WC gives Cd₂MgTe₃ [P3m1] (+2% isotropic strain within the (0001) plane) a calculated smallest direct gap of 0.856 eV.

PBEsol0 predicts that CuPt-ordered In₀.₅Ga₀.₅As (+2% isotropic strain within the (0001) plane) has a calculated smallest direct gap of 0.972 eV. Experiment gives In0.5Ga0.5As (alloy, F-43m) a band gap of 0.72 eV (polycrystal, 300 K, direct, n = 5e16 to 2.5e18 cm-3, photoconductivity).

LDA predicts that ZnBa₂N₂ [I4/mmm] (-3% isotropic strain within the (100) plane) (remark: doubtful: the gap is so narrow that the bands may be crossed or inverted) has a calculated smallest direct gap of 0.160 eV.

HSE06@PBE gives AlGaIn₂O₆ [P6̄m2] (uniaxially strained by +2% along [0001]) a calculated smallest direct gap of 3.405 eV.

GLLB-SC predicts that Sn₂OF₂ [C2/m] (uniaxially strained by -2.25% along [001]) has a calculated smallest direct gap of 4.155 eV.

PBE0@PBE gives β-Ga₂O₃ (+4.5% biaxial strain parallel to (001), zero out-of-plane strain) a calculated smallest direct gap of 3.846 eV. Experiment gives unstrained Ga2O3 (β, C2/m) a smallest direct gap of 4.9 eV (ARPES).

HSE03 predicts that ordered CuCl₀.₂₅I₀.₇₅ [Cm] has a calculated smallest direct gap of 2.095 eV.

HSE06@PBE predicts that Bi₂LiKO₆ [R32] has a calculated smallest direct gap of 0.916 eV.

PBEsol predicts that AgKO [I4/mmm] ([110]–[001] shear strain: +1.5%) has a calculated smallest direct gap of 1.677 eV.

PBE+D3(BJ) predicts that Cd₅MgS₆ [P3m1] has a calculated smallest direct gap of 1.390 eV.

HSE06+SOC predicts that CuLiCl₂ [R3̄m] (under an applied pressure of 9 GPa) has a calculated smallest direct gap of 4.849 eV.

PBEsol predicts that Sn₂ZrHfPb₄O₁₂ [Amm2] (-1% isotropic strain within the (100) plane) has a calculated smallest direct gap of 2.413 eV.

LDA gives rhombohedral perovskite NbKO₃ a calculated smallest direct gap of 2.749 eV.

HSE06 predicts that tetragonal BaTiO3 [P4mm] has a calculated smallest direct gap of 3.679 eV. Experimentally, it has a smallest direct gap of 3.05 eV (tetragonal, single crystal, 298 K, from k^2 extrapolation, optical absorption edge).

HSE06@PBE gives ordered Ge₁.₅Si₁.₅N₄ [P6̄] (-1.5% isotropic strain within the (0001) plane) a calculated smallest direct gap of 4.840 eV.

PBE gives ZnBe₃Se₄ [P3m1] a calculated smallest direct gap of 2.814 eV.

PBEsol0 predicts that K5CuSb2 [R-3m] (-1.2% biaxial strain in the (0001) plane) has a calculated smallest direct gap of 2.390 eV.

PBE0 predicts that InLiS₂ [P3m1] has a calculated smallest direct gap of 2.298 eV. Experiment gives InLiS2 (Pna21) a band gap of 3.54 eV (single crystal).

HSEsol predicts that ordered AlSb₀.₂₅As₀.₇₅ [P4̄3m] has a calculated smallest direct gap of 1.323 eV.

PBEsol gives BaFe2HfO6 [R3] a calculated smallest direct gap of 1.020 eV.

HSE06@PBE gives SiO₂ [P2₁3] (uniaxially strained by +2.4% along [110]) a calculated smallest direct gap of 7.383 eV. Measurements on unstrained SiO2 (P42/mnm) find an optical gap of 8.75 eV (single crystal, 290 K, optical absorption threshold).

r2SCAN gives CaPbHfTiO6 [Pm] (at 3 GPa) (remark: doubtful: the cells may differ in a second way, such as a distortion that only some of them made, so their differences needn't come from the stated change) a calculated smallest direct gap of 3.302 eV.

PBEsol gives scheelite-type CaSeO₄ a calculated smallest direct gap of 3.595 eV.

GW (G0W0@PBE) gives SrCsBr₃ [P1] a calculated smallest direct gap of 6.484 eV.

HSE06@PBE predicts that Li₄RbCsCl₆ [C2/m] (+0.5% isotropic strain within the (001) plane) has a calculated smallest direct gap of 6.393 eV.

LDA predicts that YLaO₃ [P3̄m1] (+1.6% biaxial strain parallel to (0001), zero out-of-plane strain) has a calculated smallest direct gap of 3.779 eV.

r²SCAN+D3(BJ) gives ordered Sb₂Se₀.₅Te₂.₅ [Cm] a calculated smallest direct gap of 0.443 eV.

HSE03 predicts that Al₃SbAs₂ [P3m1] has a calculated smallest direct gap of 1.195 eV.

r²SCAN+rVV10 predicts that Bi₂Mg₂Yb [P3̄m1] (+2.4% biaxial strain parallel to (0001), zero out-of-plane strain) (remark: 4f levels left out) has a calculated smallest direct gap of 0.589 eV. As measured, unstrained Bi2Mg2Yb (P-3m1) has a band gap of 0.2 eV (powder, thermal gap from Arrhenius fit of intrinsic resistivity).

HSE06@PBE predicts that ordered Sn₀.₅Si₀.₅C [P6₃mc] (uniaxially strained by -0.75% along [112̄0]) has a calculated smallest direct gap of 3.350 eV.

PBEsol gives rhombohedral Al4C3 [R-3m] (+3% uniaxial strain along [0001], other dimensions held) a calculated smallest direct gap of 1.913 eV.

HSE06 gives Re₂CaBaH₁₈ [P3̄m1] (uniaxially strained by +1.2% along [0001]) a calculated smallest direct gap of 4.684 eV.